Compound	Space group	expt.	Method	Result
SrCaPb intermetallic	Pnma	-	HSE06	calculated least direct gap 0.64 eV
Sc2O2Se	P-3m1	-	HSE06	calculated band gap 2.1 eV
iron scandium sulfide (FeSc2S4)	Fd-3m	volume = 20.82 Å³/atom (diffraction)	PBE	volume 21 Å³ per atom
chromium zirconium sulfide (Cr3ZrS6)	C2/m	-	r2SCAN	density 3.88 g/cm³; energy above competing phases 76 meV/atom; cohesive energy 4.56 eV/atom
cesium thallium fluoride (CsTl4F5)	R-3m	-	HSE06	calculated band gap 3.5 eV
potassium chromium trifluoride (KCrF3)	I4/mcm	-	r2SCAN	density 3.37 g/cm³; energy above competing phases 68 meV/atom; cohesive energy 4.27 eV/atom
AgScSe2	P-3m1	AgScSe2 (orthorhombic, AgErSe2 type, P212121): density = 5.33 g/cm³ (X-ray density)	HSEsol	calculated least direct gap 2.04 eV; density 6.11 g/cm³; energy above competing phases -11 meV/atom
strontium indium tantalum oxide (Sr2InTaO6)	C2	-	r2SCAN	formation energy -2.9 eV per atom